First-principles data

Compound  Space group  Case  Theory  Remark  Result  measured
(010) monoclinic CdZn2SSe2 surface  Cm  8.1 Å film  DFT-LDA  doubtful: it includes the strain energy of another functional's geometry  surface energy 0.5 J/m²  -
(11-20) trigonal Ti-Ni-Al compound TiNi3Al2 surface  P-3m1  4.1 Å film  DFT (PBEsol)  -  work function 4.6 eV  -
cubic Lu-Y-Co compound LuYCo4  F-43m  neutral vacancy on the Co sublattice, 24-atom cell, from the pure elements  DFT (PBE)  -  formation energy 1.9 eV  -
(11-20) trigonal lithium hafnium fluoride Li2HfF6 surface  P-31m  10.1 Å film  HSE06@PBE  -  electron affinity 2.4 eV  -
rock-salt ScAs  Fm-3m  -  r2SCAN meta-GGA  -  volume 20 Å³ per atom  volume = 20.39 Å³/atom (diffraction)
orthorhombic molybdenum rhenium tin sulfide MoReSn2S8  Pmm2  substitutional Sb on the Sn site (site 2 of 2), 1 in 4  PBE+D3(BJ)  -  density of states within about 0.4 eV of the Fermi level 0.343 states/eV per atom  -
(0001) rhombohedral rhodium oxide Rh2O3 surface  R-3c  9.2 Å film  PBE0@PBE  -  calculated smallest direct gap 2.469 eV  bulk Rh2O3 (III, Pbca): band gap = 1.2 eV
rhombohedral iron palladium silicide FePdSi4  R-3m  -  DFT (PBEsol)  -  density of states within about 0.4 eV of the Fermi level 0.409 states/eV per atom  -
B2 CoAl  Pm-3m  neutral Co vacancy, 32-atom cell  DFT-LDA  -  density of states within about 0.4 eV of the Fermi level 0.470 states/eV per atom  -
GeSi2  C2/m  (100) surface, 17.5 Å film, hydrogen-capped  MS2  -  ionization potential 4.9 eV  -
(11-20) rhombohedral In2CTe surface  R3m  3.9 Å film  DFT (PBEsol)  -  mean distance to the nearest neighbour 2.288 Å; distance between the film's outermost nuclei 2.655 Å; shortest distance between two atoms 2.107 Å  -
hexagonal sodium tin phosphide NaSnP  P6_3mc  -  HSE06@PBE  -  calculated smallest direct gap 2.062 eV  -
rhombohedral SiC  R-3m  -  DFT (PBE)  -  calculated smallest direct gap 1.834 eV  SiC (cubic, F-43m): smallest direct gap = 6.0 eV (300 K)
trigonal gallium indium arsenide Ga5InAs6  P3m1  neutral In-on-Ga antisite (site 3 of 5), 36-atom cell, from the pure elements  PET-OMat-S (machine-learned potential)  -  formation energy 0.3 eV  -
(100) orthorhombic Al3N2As surface  Imm2  4.9 Å film  MACE-MPA-0 (machine-learned potential)  -  surface energy 1.2 J/m²  -
(11-20) trigonal Ge3SSeTe surface  P3m1  4.0 Å film  PET-OMAD-S (machine-learned potential)  -  surface energy 0.2 J/m²  -
trigonal scandium aluminum nitride ScAlN2  P3m1  -  SevenNet-0 (machine-learned potential)  -  formation energy -1.5 eV per atom  -
AlSb  F-43m  (110) surface, 10.9 Å film  DFT (PBEsol)  -  mean distance to the nearest neighbour 2.652 Å; distance between the film's outermost nuclei 9.216 Å; shortest distance between two atoms 2.631 Å  -
trigonal hafnium zirconium selenide Hf2ZrSe6  P-3m1  neutral Hf-on-Zr antisite, 36-atom cell, from the pure elements  SevenNet-0 (machine-learned potential)  doubtful: it includes the strain energy of another functional's geometry  formation energy -0.1 eV  -
(010) monoclinic Ag2Te surface  -  6.6 Å film  DFT (PBEsol)  -  electron affinity 4.4 eV  -
trigonal W2Ta2S3Se5  P3m1  -  r2SCAN meta-GGA  -  calculated band gap 0.0 eV  -
gamma-InSe  R3m  sheet, 3 layers  HSE06 hybrid DFT  -  calculated smallest direct gap 1.532 eV  bulk InSe (rhombohedral, R3m): smallest direct gap = 1.35 eV
(001) cubic manganese selenide MnSe surface  Fm-3m  5.2 Å film  DFT (PBEsol)  not the ground state  surface energy 0.3 J/m²  -
thorium antimonide ThSb2  -  (100)-oriented film, about 9 Å thick  r2SCAN meta-GGA  -  density of states within about 0.2 eV of the Fermi level 0.618 states/eV per atom  -
monoclinic GeSiO4  P2_1  -  DFT (PBE)  -  density 2.946 g/cm³; mean distance to the nearest neighbour 1.673 Å; lattice constant a 5.080 Å; lattice constant b 5.116 Å; lattice constant c 7.144 Å; β of the conventional cell 90.28 °  -
(110) cubic BAs surface  F-43m  6.8 Å film  DFT (PBEsol)  -  mean distance to the nearest neighbour 2.023 Å; distance between the film's outermost nuclei 5.423 Å; shortest distance between two atoms 1.999 Å  -
Cs2SiAsP  Ima2  -  MACE-MPA-0 (machine-learned potential)  -  bulk modulus 23 GPa  -
trigonal B3As2Sb  P3m1  neutral vacancy on the As sublattice (site 1 of 2), 24-atom cell, from the pure elements  PET-OMat-S (machine-learned potential)  -  formation energy 4.0 eV  -
hexagonal Na3AgC2O6  P-6m2  -  r2SCAN meta-GGA  -  formation energy -1.6 eV per atom  -
(100) monoclinic sodium palladium platinum arsenide Na4PdPtAs4 surface  C2/m  13.6 Å film  PW91  doubtful: it includes the strain energy of another functional's geometry  surface energy 0.3 J/m²  -
ZrTiGe2O8  Immm  -  DFT (PBE)  -  calculated band gap 1.5 eV  -
(110) cubic Na3Bi surface  -  16.1 Å film  r2SCAN meta-GGA  -  ionization potential 3.4 eV  -